Q: What does LDA give for a neutral P-on-Ga antisite (site 4 of 4) in Ga4Al2N5P (Cm) (36-atom cell)?
A: The calculated width of the largest electronic gap close to EF is 0.406 eV and the calculated energy of the lowest unoccupied state relative to the highest occupied state is 0.406 eV.

Task: estimate the HSE06 result for Se substituting for As in Cs2GeAs2 (Ibam) (1 in 12).
Answer: calculated width of the largest electronic gap close to EF 0.747 eV, calculated energy of the lowest unoccupied state relative to the highest occupied state 0.747 eV, net spin magnetic moment per cell 1 μ_B and largest on-site spin moment 0.186 μ_B

Q: What does HSE06 give for Rb2CuAuCl2Br4 (I4/mmm)?
A: The calculated width of the largest electronic gap close to EF is 2.136 eV and the calculated energy of the lowest unoccupied state relative to the highest occupied state is 1.226 eV.

Q: What does HSE06 give for substitutional Pd on the Li site in Li2Sn2Se3 (P-1) (1 in 10)?
A: The calculated width of the largest electronic gap close to EF is 0.374 eV and the calculated energy of the lowest unoccupied state relative to the highest occupied state is 0.000 eV.

Task: estimate the r²SCAN result for a neutral Sb-on-P antisite in B4PAs2Sb (R3m) (32-atom cell).
Answer: calculated width of the largest electronic gap close to EF 0.754 eV and calculated energy of the lowest unoccupied state relative to the highest occupied state 0.754 eV

Task: estimate the r²SCAN+D3(BJ) result for Ta substituting for Zr in Ba2ZrTiO6 (P4mm) (1 in 4).
Answer: calculated width of the largest electronic gap close to EF 2.871 eV and calculated energy of the lowest unoccupied state relative to the highest occupied state 0.000 eV
In experiments on undoped Ba2ZrTiO6 (alloy, Pm-3m), the band gap is 3.3 eV (diffuse reflectance).

Task: estimate the HSE06 result for a neutral P-on-Al antisite (site 2 of 3) in Al6P5Sb (C2) (36-atom cell).
Answer: calculated width of the largest electronic gap close to EF 1.052 eV and calculated energy of the lowest unoccupied state relative to the highest occupied state 0.536 eV

Q: What does BLYP give for α-NbO2 (I41/a)?
A: The calculated width of the largest electronic gap close to EF is 0.437 eV and the calculated energy of the lowest unoccupied state relative to the highest occupied state is 0.437 eV.
In the lab, NbO2 (I41/a) shows a band gap of 0.88 eV.

Q: What does HSE06 give for substitutional Mg on the Cu site in Cu2ZnSnSe4 (I-42m) (1 in 8) (remark: doubtful)?
A: The calculated width of the largest electronic gap close to EF is 0.479 eV.
Experiment gives undoped Cu2ZnSnSe4 (kesterite, I-4) a band gap of 1.05 eV (direct, at zone centre, diffuse reflectance and transmission).

Q: What does HISS give for MgZn5S5Se (Pm)?
A: The calculated width of the largest electronic gap close to EF is 3.517 eV and the calculated energy of the lowest unoccupied state relative to the highest occupied state is 3.517 eV.

Task: estimate the evGW0@PBEsol result for substitutional Si on the Ge site in Ti2PtNiGe2 (P-4m2) (1 in 8).
Answer: calculated width of the largest electronic gap close to EF 0.435 eV and calculated energy of the lowest unoccupied state relative to the highest occupied state 0.435 eV

Task: estimate the HSE06 result for Sn substituting for Si (site 1 of 4) in SiO2 (P1) (1 in 16).
Answer: calculated width of the largest electronic gap close to EF 6.273 eV and calculated energy of the lowest unoccupied state relative to the highest occupied state 6.273 eV
When undoped SiO2 (amorphous, fused silica) is measured, the band gap is 8.9 eV.

Q: What does BLYP give for substitutional Bi on the Te site (site 1 of 4) in a sheet of Sb2STe2 (1 in 8)?
A: The calculated width of the largest electronic gap close to EF is 0.631 eV and the calculated energy of the lowest unoccupied state relative to the highest occupied state is 0.000 eV.

Q: What does HSE06 give for substitutional Sn on the Zr site in monoclinic ZrO2 (1 in 8)?
A: The calculated width of the largest electronic gap close to EF is 5.112 eV and the calculated energy of the lowest unoccupied state relative to the highest occupied state is 5.112 eV.
Experiment gives undoped ZrO2 (P21/c) a band gap of 5.5 eV.

Task: estimate the DD-RSH-CAM result for La3Y2LuO9 (P3m1).
Answer: calculated width of the largest electronic gap close to EF 4.806 eV and calculated energy of the lowest unoccupied state relative to the highest occupied state 4.806 eV

Q: What does HSE06 give for Ba2In2O5 (Pmm2)?
A: The calculated width of the largest electronic gap close to EF is 1.662 eV and the calculated energy of the lowest unoccupied state relative to the highest occupied state is 1.662 eV.
When Ba2In2O5 (Ima2) is measured, the optical gap is 2.94 eV (at an unstated temperature, by diffuse reflectance spectroscopy, on a polycrystal).

Q: What does DD-r²SCANH give for GaAlBAs3 (Cm)?
A: The calculated width of the largest electronic gap close to EF is 1.394 eV and the calculated energy of the lowest unoccupied state relative to the highest occupied state is 1.394 eV.

Task: estimate the HSE06 result for Pb substituting for Ge in GeI2 (P63mc) (1 in 8).
Answer: calculated width of the largest electronic gap close to EF 2.594 eV and calculated energy of the lowest unoccupied state relative to the highest occupied state 2.594 eV
In experiments on undoped GeI2 (P-3m1), the band gap is 2.59 eV (optical measurement).

Q: What does GGA-PBEsol give for SrPbHf2O6 (Amm2)?
A: The calculated width of the largest electronic gap close to EF is 3.391 eV and the calculated energy of the lowest unoccupied state relative to the highest occupied state is 3.391 eV.

Q: What does mBEEF give for In2Ga3Al2N7 (Cm)?
A: The calculated width of the largest electronic gap close to EF is 1.556 eV and the calculated energy of the lowest unoccupied state relative to the highest occupied state is 1.556 eV.

Q: What does LDA give for Cu2TlAlSe4 (I-42m)?
A: The calculated width of the largest electronic gap close to EF is 0.562 eV and the calculated energy of the lowest unoccupied state relative to the highest occupied state is 0.000 eV.

Task: estimate the HSE06 result for Zn substituting for Ge in HfGeO4 (I41/a) (1 in 4).
Answer: calculated width of the largest electronic gap close to EF 4.060 eV, calculated energy of the lowest unoccupied state relative to the highest occupied state 1.532 eV, net spin magnetic moment per cell 2 μ_B and largest on-site spin moment 0.684 μ_B

Q: What does HSE06 give for substitutional Mn on the Cu site in Sr2Cu2SSeF2 (P4mm) (1 in 8) (remark: doubtful: the moment doesn't fit the electron count, so bands are partly filled on this k-mesh)?
A: The calculated width of the largest electronic gap close to EF is 2.043 eV, the calculated energy of the lowest unoccupied state relative to the highest occupied state is 0.000 eV, the net spin magnetic moment per cell is 4.25 μ_B and the largest on-site spin moment is 3.932 μ_B.

Task: estimate the HSE06 result for substitutional F on the Cl site (2-fold site) in K2NaIrCl6 (I4/m) (1 in 18).
Answer: calculated width of the largest electronic gap close to EF 3.203 eV and calculated energy of the lowest unoccupied state relative to the highest occupied state 3.203 eV